Computed values

GaAl3N4 (P-43m), +1.5% biaxial strain in the (001) plane | GW (G₀W₀@r²SCAN) | calculated direct gap Eg,dir 4.812 eV [experiment: Al0.75Ga0.25N (alloy, wurtzite, P63mc): band gap 5.25 eV (film, 300 K, deep-UV photoluminescence)]
scandium zinc carbide (Sc3ZnC) (P63/m, hexagonal) | PBEsol | mean atomic volume 17.8 A^3/atom
NbMo3S4Se2Te2 (P3m1, trigonal) | TASK | near-Fermi-level density of states (DOS, window half-width ≈ 0.4 eV) 0.371 states/eV per atom
ZrW2Mo5 intermetallic (I4/mmm, tetragonal) | HSE06 | near-Fermi-level density of states (DOS, window half-width ≈ 0.2 eV) 0.412 states/eV per atom | GH 117.4 GPa | Hill Young's modulus EH 306.4 GPa | elastic constant C11 404.3 GPa | elastic constant C12 234.5 GPa | elastic constant C13 151.5 GPa
SnPb intermetallic (P4/mmm, tetragonal) | LAK (remark: doubtful) | alloy formation energy referenced to the Fm-3m phases of lead and tin -5.367 meV per atom
NaK2OCl (P4/mbm) | SevenNet-l3i5 (machine-learned potential) | bulk modulus K 22 GPa
Lu3Zr intermetallic (Pm-3m, cubic) | LDA | near-Fermi-level density of states (DOS, window half-width ≈ 0.2 eV) 1.152 states/eV per atom | GH 35.83 GPa | Hill Young's modulus EH 90.87 GPa | elastic constant C11 97.19 GPa | elastic constant C12 49.29 GPa | elastic constant C44 46.95 GPa
tribarium silicate (Ba3SiO5) (P-43m, cubic) | PBEsol | GH 30.66 GPa | Hill Young's modulus EH 81.78 GPa | elastic constant C11 113.7 GPa | elastic constant C12 66.14 GPa | elastic constant C44 36.33 GPa | Poisson's ratio (Hill) 0.334